Calculated properties

[DFT-r2SCAN] BeSiAsP (Cc, no. 9): magnetic moment per atom = 0.00 Bohr magnetons per atom
[HSEsol] BeAl2S4 (Fd-3m): calculated lowest direct bandgap = 3.12 eV, ρ = 2.82 g/cm³, E_compound − E_competing phases = -1 meV/atom
[HSEsol] SbSeBr (antimony selenobromide) (Pnma, no. 62): calculated bandgap = 1.91 eV [observed: band gap 1.92 eV (single crystal, photoconductivity spectrum)]
[DFT-r2SCAN] NiCr2B2 (Immm, no. 71), NM calculation: volume = 8.7 Å^3/atom
[DFT-r2SCAN] ordered Cs0.2K0.8Br (Immm, no. 71): ρ = 2.95 g/cm³, E_compound − E_competing phases = 17 meV/atom, cohesive energy per atom = 3.05 eV atom⁻¹
[r2SCAN+rVV10] ZnCsAs (P6_3/mmc, no. 194): ρ = 5.03 g/cm³, cohesive energy per atom = 2.41 eV atom⁻¹
[DFT-r2SCAN] ScCN2F (Pmmm, no. 47): ρ = 2.42 g/cm³, cohesive energy per atom = 6.17 eV atom⁻¹
[DFT-HSE06] TlV2O5 (P4/n): calculated bandgap = 3.09 eV
[PBE0] Zr2ThF12 (C2/m, no. 12): volume = 13.7 Å^3/atom [observed: volume 13.59 Å³/atom (293 K, diffraction)]
[r2SCAN+rVV10] MnAsO4·H2O (C2/c, no. 15): ρ = 3.74 g/cm³, E_compound − E_competing phases = -14 meV/atom, cohesive energy per atom = 4.34 eV atom⁻¹
[HSEsol] vacancy-ordered double perovskite cesium hafnium chloride: calculated lowest direct bandgap = 5.55 eV, calculated band gap with SOC = 5.47 eV, ρ = 3.88 g/cm³, E_compound − E_competing phases = -68 meV/atom [observed: optical gap 5.6 eV (powder, photoluminescence excitation maximum of the intrinsic 375 nm emission), density 3.9 g/cm³ (single crystal)]
[r2SCAN+D4] LaSBr (lanthanum sulfide bromide) (P6_3mc, no. 186): magnetic moment per atom = 0.00 Bohr magnetons per atom
[HSEsol] Cu2CsI3 (Cmcm, no. 63): calculated lowest direct bandgap = 3.48 eV, ρ = 5.04 g/cm³, E_compound − E_competing phases = -9 meV/atom [observed: density 5.01 g/cm³ (single crystal)]
[DFT-r2SCAN] ThTc2O6 (P-31m): calculated lowest direct bandgap = 2.13 eV
[r2SCAN+rVV10] Bi2CdBa2 (Ibam, no. 72): ρ = 6.80 g/cm³, E_compound − E_competing phases = 5 meV/atom, cohesive energy per atom = 3.12 eV atom⁻¹
[DFT-HSE06] Ni3MgK2O8 (C2/m, no. 12): calculated bandgap = 2.67 eV
[DFT-r2SCAN] FeCaON (C2, no. 5): volume = 13.1 Å^3/atom
[DFT-r2SCAN] ZrO2 (zirconia) (Pca2_1, no. 29): elastic shear modulus = 107 GPa, Young's modulus = 273 GPa [observed: ZrO2 (monoclinic, P21/c): shear modulus 97 GPa (polycrystal, extrapolated to zero porosity); ZrO2 (phase not stated): Young's modulus 210 GPa (ceramic, sintered)]
[DFT-r2SCAN] MgPtF6 (R-3): ΔE_f = -2.42 eV atom⁻¹
[DFT-PBE] Cu2Mn (Fd-3m, no. 227): magnetic moment per atom = 0.00 Bohr magnetons per atom
[r2SCAN+rVV10] Cu2TeS3 (Cm): magnetic moment per atom = 0.00 Bohr magnetons per atom
[DFT-HSE06] Mg4ZnSnSb2 (R3m): calculated bandgap = 0.00 eV
[DFT-PBE] Ti2CrTe4 (C2/m, no. 12): volume = 24.2 Å^3/atom
[DFT-r2SCAN] Ir4RaB4 (P4_2/n, no. 86): ΔE_f = -0.34 eV atom⁻¹
[DD-r2SCANH with spin-orbit coupling] AuLi3S2 (Ibam, no. 72): offset of the lowest direct gap above the band gap computed with DD-r²SCANH = 0.00 eV
[DFT-r2SCAN] Be2Re3Si4 (Immm, no. 71): ΔE_f = -0.35 eV atom⁻¹
[DFT-r2SCAN] Re3NbHf2 (Amm2, no. 38): volume = 17.8 Å^3/atom
[DFT-r2SCAN] ScKRb2As2O6 (P-3m1, no. 164): volume = 16.9 Å^3/atom
[r2SCAN+rVV10] Tc2MnNiO6 (R-3, no. 148): volume = 10.6 Å^3/atom
[PBEsol+DMFT at 600 K, paramagnetic] LiNiO2 (lithium nickel oxide) (P2_1/c, no. 14), double counting: following, kelvin: 600: paramagnetic DFT+DMFT gap = 0.3 eV, largest long-lived local moment along one axis in paramagnetic DMFT = 1.0 μ_B, largest unscreened (instantaneous) local moment along one axis within DMFT = 1.36 μ_B [observed: LiNiO2 (R-3m): band gap 0.4 eV (powder)]
[DFT-r2SCAN] Mg3Ag6F10 (Cmmm, no. 65): volume = 13.5 Å^3/atom
[DFT-r2SCAN] Lu2MnFeO6 (P21/c): ΔE_f = -2.88 eV atom⁻¹